formula  space group  system  theory  remark  result  experiment
Rh₄SiP  R3̄m, No. 166  -  DFT (PBEsol)  -  phonon-limited resistivity at 300 K 6.3 μΩ cm  -
Hf₂CdCaO₆  Imm2, No. 44  -  DFT (PBEsol)  -  bulk modulus 180 GPa  -
SnMnNa₂S₄  I4̄, No. 82  +1% biaxial strain in the (001) plane  r2SCAN meta-GGA  -  net moment 0.00 μB/atom  -
Zr2NbMoC3  R3m  on the lattice of Ta2NbMoC3  DFT (PBEsol)  -  phonon-limited resistivity at 300 K 34.9 μΩ cm  -
Zn₂SeCl₂  P3̄m1, No. 164  on the lattice of Zn2SCl2  HSE06+D3  -  mean distance to the nearest neighbour 2.486 Å; mean distance from the Se site to its 6 nearest neighbours 2.590 Å  -
Ga₄B₃As₇  R3m, No. 160  -  r2SCAN meta-GGA  -  energy of formation -0.09 eV/atom  -
Cd₂HgSTe₂  Cm, No. 8  -  DFT-LDA  -  volume 29.6 Å³/atom  -
In₂Pt₃Sr  P6/mmm, No. 191  on the lattice of SrPt3Al2  HSE06 hybrid DFT  without LO-TO splitting  top optical phonon 318 cm-1  -
CoCaGeSi₂  I4mm, No. 107  -  r2SCAN meta-GGA  -  lowest optical phonon at the zone centre (negative if imaginary) 113.1 cm⁻¹  -
BiO2  C2/c  -  HSE06 hybrid DFT  doubtful: this method may have relaxed the cell to another structure than the given one  calculated band gap 2.25 eV  band gap 2.0 eV (powder)
AuNi₂Si  P4/mmm, No. 123  -  DFT-LDA  -  density of states within about 0.2 eV of the Fermi level 0.706 states/eV per atom; mean Fermi velocity 3.302 10⁵ m/s  -
Heusler MnCo₂Sb  -  at 3 GPa  HSE06 hybrid DFT  without LO-TO splitting  top optical phonon 246 cm-1  -
Ti3B2  P4/mbm  on the lattice of V3B2  MS1  -  density of states within about 0.2 eV of the Fermi level 0.901 states/eV per atom  -
V₂O  P3̄m1, No. 164  on the lattice of Ti2O  r2SCAN meta-GGA  -  mean distance to the nearest neighbour 2.133 Å; mean distance from the V site to its 3 nearest neighbours 2.133 Å  -
Zn₃PtMg₂  R3̄m, No. 166  -  r2SCAN+SOC  -  volume 15.9 Å³/atom  -
CdCaK₂P₂  P4̄m2, No. 115  -  r2SCAN meta-GGA  without LO-TO splitting  top optical phonon 293 cm-1  -
BeAl2Te3Se  P1  -3% uniaxial strain along [100]  DFT (PBEsol)  without LO-TO splitting  top optical phonon 479 cm-1  -
As₄Se₃  R3̄m, No. 166  -  r2SCAN+D3(BJ)  -  energy of formation -0.06 eV/atom  -
Cu₂BaP₄  I4/mmm, No. 139  -  HSE06 hybrid DFT  -  elastic Debye temperature 333.3 K  -
Al2MoVN4  P3m1  -  MACE-MPA-0 (machine-learned potential)  doubtful: the cell is unstable against strain in DFT  elastic constant C11 431.9 GPa; elastic constant C12 192.8 GPa; elastic constant C13 129.1 GPa; elastic constant C33 560.8 GPa; elastic constant C44 -452.9 GPa  -
SrLa2SnO6  R3  -  DFT (PBEsol)  -  volume 15.5 Å³/atom  -
LaCaNaF₆  P3, No. 143  -2% biaxial strain in the (0001) plane  r2SCAN meta-GGA  -  static permittivity 8.9  -
ZnSe  P4₂/mnm, No. 136  -  r2SCAN meta-GGA  -  density 5.014 g/cm³; mean distance to the nearest neighbour 2.429 Å; lattice constant a 6.889 Å; lattice constant c 4.030 Å; mean distance from Zn to its 4 nearest neighbours 2.458 Å  ZnSe (stilleite, cubic, F-43m): density 5.263 g/cm³ (298 K, X-ray cell volume)
GaIn₄P₂Sb₃  R3m, No. 160  +0.8% biaxial strain in the (0001) plane  vdW-DF-cx  -  energy relative to the unstrained cell 1.231 meV/atom; mean in-plane stress, positive in tension 0.789 GPa  -